Computed values

Calculations on cubic germanium nitride (I-43d) (uniaxial ε_[110] = +2.4%, ε⊥ = 0) with HSE06@PBE yield a calculated band gap Eg of 2.9 eV.
Calculations on rhombohedral B2NP (R3m) ((0001) plane strained biaxially by -1.6%) with DFT (LDA) yield an atomic volume of 8 Å³/atom.
Calculations on rock-salt sodium chloride (Fm-3m) with SevenNet-l3i5 (machine-learned potential) yield a formation energy of -1.8 eV atom⁻¹. As measured, NaCl (Fm-3m) has a formation enthalpy of -411.15 kJ/mol (298.15 K).
Calculations on cubic AlCoAg2 (Fm-3m) with WC yield a mean density of states in a window of roughly ±0.2 eV centred on EF of 1.165 states/eV per atom, a mean magnitude of the group velocity on the Fermi surface of 2.676 10⁵ m/s, a DOS spin polarization near EF of -68.19 % and a largest atomic spin magnetic moment of 1.295 μB.
Calculations on cubic potassium cadmium fluoride (Pm-3m) (under 6 GPa pressure) with GW (G0W0@PBE) yield a calculated Eg^dir of 8.546 eV.
Calculations on orthorhombic MoNbO5 (Amm2) ((010) plane strained biaxially by +2%) with DFT-PBE (remark: doubtful) yield a largest atomic spin magnetic moment of 0.001 μB.
With PET-OMat-S (machine-learned potential), we obtain for orthorhombic In2B2AsSb3 (Pmm2) (remark: doubtful: it relaxed to a cell whose proportions differ from the given one's by over 8%) a lowest zone-center optical phonon frequency (negative if imaginary) of 26.32 cm⁻¹.
With PW91+U, we obtain for cubic ordered Zn0.5Cd0.5Ni2O4 (F-43m) (spin-unpolarized) (remark: doubtful) a mean density of states in a window of roughly ±0.4 eV centred on EF of 0.754 states/eV per atom.
With rSCAN, we obtain for cubic AlZnCo (F-43m) a mean density of states in a window of roughly ±0.2 eV centred on EF of 0.533 states/eV per atom and a mean magnitude of the group velocity on the Fermi surface of 5.708 10⁵ m/s.
Calculations on Ti5C2N3 (R-3m) (+1% biaxial strain in the (0001) plane) with DFT-PBEsol yield a lattice parameter a of 3.028 Å, a cell parameter along the c axis of 36.54 Å, a calculated density of 5.244 g/cm3, an average nearest-neighbor distance of 2.118 Å, a minimum first-shell coordination distance d_min of Ti of 2.111 Å and a maximum first-shell bond length around titanium of 2.155 Å.
With HSE06@PBE, we obtain for tetragonal sodium antimonite (P4mm) (remark: doubtful: the k-points may have missed a band edge, or a crossing of bands) a calculated band gap Eg of 1.7 eV.
With SevenNet-0 (machine-learned potential), we obtain for hexagonal GaBiO3 (P63/mmc) a single-crystal elastic constant C44 of 80.71 GPa, a polycrystalline Poisson's ratio ν (Hill average) of 0.366, a polycrystalline longitudinal elastic wave velocity vl of 5.043 km/s, an aggregate shear-wave velocity VS of 2.321 km/s and a θD from elastic constants of 324.2 K.
Calculations on monoclinic ordered Ge0.5Si2.5N4 (Pm) ((001) plane strained biaxially by +2%, remaining dimensions unchanged) with DFT-PBEsol yield a calculated Eg^dir of 3.831 eV.
With DFT-PBE, we obtain for rhombohedral ordered Ga0.5Al0.5As0.5Sb0.5 (R3m) a bulk modulus B of 54 GPa.
Calculations on orthorhombic ordered CsPbCl1.5I1.5 (Pmm2) (under 1.5 GPa pressure) with DFT-PBE yield a harmonic average of the effective mass of holes over crystal directions of 0.238 m0.
Calculations on Na2TaNbO6 (R-3) (-1% uniaxial strain along [0001]) with DFT-PBE (remark: doubtful) yield an effective mass of electrons of 0.49 m0.
Calculations on cubic Li3Ge (Fm-3m) with DFT-PBE yield a bulk modulus B of 30 GPa.
Calculations on PbGe2Si7 (R3m) with DFT-PBEsol yield an atomic volume of 22 Å³/atom.
Calculations on PtS2 (P-3m1) (+1.6% uniaxial strain along [1-100]) with PBE+D3(BJ) yield a lattice parameter a of 3.618 Å, a cell parameter along the c axis of 4.626 Å, a calculated density of 8.291 g/cm3, an average nearest-neighbor distance of 2.393 Å, a minimum first-shell coordination distance d_min of Pt of 2.393 Å and a maximum first-shell bond length around platinum of 2.405 Å. Experimentally, unstrained PtS2 (CdI2 type (C6), P-3m1) has a = 3.54, c = 5.02 Å. Experimentally, unstrained PtS2 (hexagonal, P-3m1) has a density of 7.85 g/cm³ (298 K).
With DFT-PBE, we obtain for orthorhombic ordered SrHf0.5Ti0.5O3 (Amm2) (-1% strain applied along the [010] axis) an E(ε) − E(0) of 0.999 meV/atom and a σ_uniaxial (tensile > 0) of -2.208 GPa.
Calculations on SiGe (Pmm2) (+1.5% biaxial strain in the (001) plane) with GFN1-xTB (tight binding) (remark: doubtful: the gap is so narrow that the bands may be inverted) yield a harmonic average of the effective mass of holes over crystal directions of 0.165 m0.
With DFT-PBE, we obtain for hexagonal FeGe (P6/mmm) (spins ferromagnetic) a total magnetic moment per atom of 0.7 μ_B/atom. In experiments on FeGe (cubic B20, P213), the saturation moment per atom is 0.5 μB.
Calculations on rhombohedral NaLaO2 (R-3m) with DFT-PBE (remark: without LO-TO splitting) yield a highest optical phonon frequency at Γ of 469 cm⁻¹.
Calculations on Al5P4As (I-4m2) with PET-OMAD-S (machine-learned potential) yield an atomic volume of 21 Å³/atom.
Calculations on orthorhombic Ga2In4YLu (Pmm2) with DFT-r2SCAN yield a mean density of states in a window of roughly ±0.2 eV centred on EF of 0.384 states/eV per atom.
With DFT-PBEsol, we obtain for hexagonal Sn2N2S (P63/mmc) a calculated band gap Eg of 0.0 eV.
With DFT-r2SCAN, we obtain for tetragonal LiFeOS (P4/nmm) (remark: not the ground state) a largest atomic spin magnetic moment of 4.040 μB.
Calculations on orthorhombic WTa (Cmmm) with PET-MAD-S 1.6 (machine-learned potential) yield a modulus of rigidity (Hill average) of 70.39 GPa, an E_Hill of 188.0 GPa, a polycrystalline Poisson's ratio ν (Hill average) of 0.336, a polycrystalline longitudinal elastic wave velocity vl of 3.980 km/s, an aggregate shear-wave velocity VS of 1.980 km/s and a θD from elastic constants of 257.9 K.
With DFT-r2SCAN, we obtain for LaYTa2O8 (C2) a calculated Eg^dir of 4.771 eV.
With SevenNet-l3i5 (machine-learned potential), we obtain for tetragonal In3PAs2 (I-4m2) an atomic volume of 29 Å³/atom.
Calculations on a two-dimensional crystal of niobium dioxide with DFT-r2SCAN yield a mean density of states in a window of roughly ±0.2 eV centred on EF of 0.724 states/eV per atom.
With revPBE, we obtain for trigonal ordered Cd0.5Hg0.5Te (P3m1) a calculated band gap Eg of 0.0 eV.